Within DFT (PBEsol), SrRuO3 [Cmcm] (at 10 GPa) is found to have a lattice constant a of 3.167 angstrom, a b-axis length of 9.710 angstrom, a lattice constant c of 7.324 angstrom, a mass density of 6.979 g/cm³, an average nearest-neighbour interatomic distance of 2.061 angstrom and a minimum first-shell distance around O of 1.912 angstrom. In experiments on SrRuO3 (orthorhombic, Pnma) at ambient pressure, the density is 6.484 g/cm³. Within DFT (PBEsol), BrCs2NRb2 [Pm] (in the Cs2Rb2NCl lattice) (remark: doubtful) is found to have a DOS near EF (about ±0.4 eV) of 0.246 states/eV per atom. LaPb3Rh [I4mm] was studied in rSCAN, where its theoretical Eg equals 0.00 eV. Within DFT (PBE), AlAs4Ga3 [Pmm2] (remark: doubtful) is found to have a mass density of 4.656 g/cm³. Within rev-vdW-DF2, Mo2SeTe3 [P3m1] (+0.5% biaxial strain in the (0001) plane) is found to have a lattice constant a of 3.496 angstrom, a lattice constant c of 13.86 angstrom, a mass density of 7.399 g/cm³, an average nearest-neighbour interatomic distance of 2.672 angstrom, a minimum first-shell distance around Te of 2.721 angstrom and a longest Te bond length in the first coordination shell of 2.733 angstrom. Within DFT (PBEsol), α-lithium aluminate (-0.5% uniaxial deformation along [0001]) is found to have a volume of 8.1 Å3/atom. In experiments on unstrained LiAlO2 (P41212), the volume is 10.43 Å³/atom (345 K, diffraction). FeOSrTe [Cmcm] was studied in HSEsol, where its magnetic moment equals 1.00 μB/atom. Within GFN1-xTB (tight binding), CuAu-ordered AsGa2P is found to have a volume of 23.2 Å3/atom. Within PBE+D3(BJ), HfZrS4 [P-3m1] (-4.5% uniaxial strain along [1-100], other dimensions held) is found to have an average nearest-neighbour interatomic distance of 2.510 angstrom, a minimum first-shell distance around Zr of 2.518 angstrom and a longest Zr bond length in the first coordination shell of 2.545 angstrom. Within GFN1-xTB (tight binding), CaF2-type cobalt disilicide (+1.5% (001) biaxial strain, out-of-plane dimension fixed) is found to have a minimum optical phonon frequency ω_min at the Γ point (imaginary modes negative) of 272.5 cm^-1. Cd2N2Zn [I4/mmm] was studied in MACE-MPA-0 (machine-learned potential), where its E_f equals 0.42 eV per atom. lithium fluoride [Fm-3m] was studied in DFT-LDA, where its mass density equals 2.899 g/cm³, its average nearest-neighbour interatomic distance equals 1.951 angstrom, its lattice constant a equals 3.902 angstrom and its average of the 6 shortest interatomic distances from the Li site equals 1.951 angstrom. In the lab, it shows a density of 2.6 g/cm³ (rock-salt) and a = 4.03 Å (rock-salt). Zn3InAlO6 [R3m] (+2% uniaxial strain along [0001]) was studied in r2SCAN meta-GGA, where its minimum optical phonon frequency ω_min at the Γ point (imaginary modes negative) equals 55.85 cm^-1. hafnium silicate [Cmmm] was studied in DFT (PBEsol), where its ε(0) equals 21.8. Measurements on HfSiO4 (I41/amd) find a static permittivity of 9.71 (powder, LCR meter at 1 MHz). Within GW (G0W0@PBEsol), Ge2SSe [Pmc21] is found to have a theoretical Eg of 1.19 eV. In the lab, Ge2SSe (alloy, Pnma) shows a band gap of 1.38 eV (polarised absorption and photoreflectance). Within r2SCAN+D3(BJ), TiF2Cl2 [Cmmm] is found to have a volume of 22.5 Å3/atom. omeiite (As2Os) was studied in r2SCAN meta-GGA, where its harmonic average of the effective mass of holes over crystal directions equals 0.992 m₀. Within PET-OMat-S (machine-learned potential), MnRb2Se2 [Ibam] (-1.2% biaxial strain parallel to (100)) is found to have an E(ε) − E(0) of 1.002 meV/atom and a mean in-plane stress (negative in compression) of -0.395 GPa. Within r2SCAN+D3(BJ), HfS5SeSn2 [P3m1] is found to have an E_f of -1.00 eV per atom. AlCoO3 [R-3] (6 GPa) was studied in DFT (PBEsol), where its lattice constant a equals 4.753 angstrom, its lattice constant c equals 12.74 angstrom, its mass density equals 5.351 g/cm³, its average nearest-neighbour interatomic distance equals 1.850 angstrom, its minimum first-shell distance around Co equals 1.890 angstrom and its longest Co bond length in the first coordination shell equals 1.893 angstrom. Within DFT (PBEsol), sodium tetrachloroindate [R-3m] is found to have a volume of 23.7 Å3/atom. MoNi2Ru [Pmmm] was studied in MACE-MPA-0 (machine-learned potential), where its E_f equals 0.06 eV per atom. BiCuSe2 [R3m] was studied in DFT (PBEsol), where its volume equals 25.9 Å3/atom. O6Sr2TiZr [I4/m] (+0.5% uniaxial deformation along [001]) was studied in r2SCAN meta-GGA, where its volume equals 12.9 Å3/atom. Hf2MgO5 [Cmcm] (-1.6% uniaxial deformation along [010]) was studied in r2SCAN meta-GGA, where its theoretical minimum direct band gap equals 5.646 eV. Within SevenNet-l3i5+D3(BJ) (machine-learned potential), arsenic telluride [C2/m] (remark: without LO-TO splitting) is found to have a highest optical phonon frequency at Γ of 184 cm^-1. Experimentally, it has a highest zone-centre phonon of 200 cm⁻¹ (alpha, monoclinic, powder, 300 K, Raman spectroscopy). strontium titanate [P4mm] was studied in DFT (PBEsol), where its volume equals 11.9 Å3/atom. In the lab, SrTiO3 (Pm-3m) shows a volume of 11.85 Å³/atom (diffraction). Cd4Se3Te [P3m1] was studied in Stillinger-Weber (force field), where its bulk modulus B0 equals 50 GPa. Within r2SCAN meta-GGA, Ca2O6SnZr [Fm-3m] is found to have a theoretical minimum direct band gap of 4.531 eV. Within PET-MAD-S 1.6 (machine-learned potential), In2GaAlSb4 [P3m1] (+2.4% biaxial strain in the (0001) plane, other dimensions held) (remark: without LO-TO splitting) is found to have a highest optical phonon frequency at Γ of 306 cm^-1. aluminum phosphate [I-4] (-1.5% biaxial strain parallel to (001)) was studied in DFT-LDA, where its volume equals 14.1 Å3/atom. Experiment gives unstrained AlPO4 (I-4) a volume of 12.94 Å³/atom (diffraction). Within WC, Al2C4Ti3V3 [P3m1] (remark: doubtful: it includes the strain energy of another functional's geometry) is found to have an E_f of -0.74 eV per atom.